DFT results

formula  space group  theory  electronic permittivity in HSE06  experiment
Na$_{2}$PdS$_{2}$  Cmc2$_{1}$  HSE06, on the structure from r²SCAN+rVV10  5.63  -
zirconium silicate  I4$_{1}$/amd  HSE06, on the structure from r²SCAN  3.69  electronic permittivity = 3.84 (zircon, at optical frequencies, approximate)
Na$_{2}$ZrS$_{3}$  C2/m  HSE06, on the structure from r²SCAN  5.26  -
BaHf(PO4)2  C2/m  HSE06, on the structure from r²SCAN  2.72  -
Na$_{4}$WO$_{5}$  P$\bar{1}$  HSE06, on the structure from r²SCAN  3.06  -
arsenic pentasulfide  Fdd2  HSE06, on the structure from r²SCAN  4.48  -
lithium thioantimonate  Pmn2$_{1}$  HSE06, on the structure from r²SCAN  4.00  -
orthopyroxene magnesium metagermanate  -  HSE06, on the structure from r²SCAN  2.99  -
SnP$_{4}$O$_{12}$  Pbcn  HSE06, on the structure from r²SCAN  2.37  -
LuGaO3  P63cm  HSE06, on the structure from r²SCAN  3.73  -
Li$_{3}$Mn$_{2}$Cl$_{8}$  P2/c  HSE06, on the structure from r²SCAN+U+rVV10  3.32  -
HfSi2O6  C2/c  HSE06, on the structure from r²SCAN  2.80  -
Fe$_{2}$O(PO$_{4}$)  C2/c  HSE06, on the structure from r²SCAN+U  7.68  -
KNbS$_{5}$  P2$_{1}$/c  HSE06, on the structure from r²SCANh  5.32  -
β-SnSe  Cmcm  HSE06, on the structure from r²SCAN+rVV10  20.32  SnSe (Pnma): electronic permittivity = 18 (single crystal, along b, 295 K, far-infrared reflectance)
spinel ZnGa2O4  Fd-3m  HSE06, on the structure from r²SCAN0  3.61  electronic permittivity = 3.78 (single crystal, infrared ellipsometry)
K3V5O14  P31m  HSE06, on the structure from r²SCANh  3.69  -
MgSb$_{2}$Te$_{4}$  R$\bar{3}$m  HSE06, on the structure from r²SCAN+rVV10  16.90  -
SrSn$_{2}$O$_{3}$  Pnma  HSE06, on the structure from r²SCAN+rVV10  4.92  -
Ti3GeO8  C222  HSE06, on the structure from r²SCAN+rVV10  4.85  -
HfV$_{2}$O$_{6}$  Pbcn  HSE06, on the structure from r²SCAN+U  5.98  -
calcite-type scandium borate  -  HSE06, on the structure from r²SCAN  3.40  -
Rb$_{2}$TaF$_{7}$  Pmmn  HSE06, on the structure from r²SCAN  1.98  -
BaBi$_{2}$O$_{4}$  C2/m  HSE06, on the structure from r²SCAN+rVV10  4.47  -